Formula  Symmetry  System  Theory  Remark  Result  experiment
MoIr  P4/mmm, tetragonal  -  SCAN+rVV10  -  average DOS within approximately ±0.2 eV of the Fermi level 0.454 states/eV per atom; ⟨v$_F$⟩ 7.803 10⁵ m/s  -
W$_2$Ru$_3$Ir$_3$  P$\bar{6}$m2, hexagonal  Mo incorporated on the W sublattice (MoW) (site 1 of 2), sublattice concentration 1/6  MACE-MPA-0 (machine-learned potential)  -  substitution energy E$_{sub}$ 0.2 eV  -
Zn4STe3  R3m  neutral S vacancy, 32-atom cell, from the pure elements  rev-vdW-DF2  doubtful: it includes the strain energy of another functional's geometry  formation energy E$_f$ 3.2 eV  -
Co8PdS8  I4/mmm  Sn substituting for Co, 1 in 16  LDA  -  average DOS within approximately ±0.4 eV of the Fermi level 0.645 states/eV per atom  -
Rb$_2$PdH$_4$  I4/mmm, tetragonal  Cs incorporated on the Rb sublattice (CsRb), sublattice concentration 1/8  HSE06  -  calculated max. energy gap near E$_F$ 3.815 eV; calculated HOMO-LUMO gap 3.815 eV  -
spinel magnesium orthogermanate  -  -  r2SCAN+D3(BJ)  -  volume per atom 10 Å3/atom  volume 10.01 Å³/atom (diffraction)
CdAt2  R-3m  sheet, 1 layer  rVV10  -  formation enthalpy -0.5 eV/atom  -
AuSbTe2  Cmmm  neutral Te-on-Sb antisite, 32-atom cell, from the pure elements  r²SCAN  -  formation energy E$_f$ 0.0 eV  -
Cs2SnCl2At2  I4/mmm  -  TM  doubtful: it includes the strain energy of another functional's geometry  formation enthalpy -1.5 eV/atom  -
IrPtGe$_2$(010) surface  P2$_1$/m, monoclinic  3.7 Å thick film  HISS  -  WF 5.0 eV  -
V$_4$Pt(10$\bar{1}$1) surface  R$\bar{3}$m, rhombohedral  7.0 Å thick film  r²SCAN  -  WF 3.4 eV  -
FeCo$_3$Ni$_2$(11$\bar{2}$0) surface  P3m1, trigonal  4.9 Å thick film  r²SCAN  -  calculated energy band gap 0.0 eV  -
Ti$_3$V$_2$N$_4$(001) surface  C2/m, monoclinic  18.6 Å thick film  PBEsol  -  average DOS within approximately ±0.2 eV of the Fermi level 0.542 states/eV per atom  -
ScCu$_5$  F$\bar{4}$3m, cubic  Mg incorporated on the Sc sublattice (MgSc), x_Mg = 25%  HSE06  -  average DOS within approximately ±0.4 eV of the Fermi level 0.394 states/eV per atom  -
Cs$_2$BaSn$_2$S$_4$(010) surface  C2/m, monoclinic  8.3 Å thick film  HSE06  -  calculated energy band gap 2.1 eV  -
Y$_2$Sc$_3$InN$_6$  C2, monoclinic  -  RS-DDH  -  calculated max. energy gap near E$_F$ 1.620 eV; calculated HOMO-LUMO gap 1.620 eV  -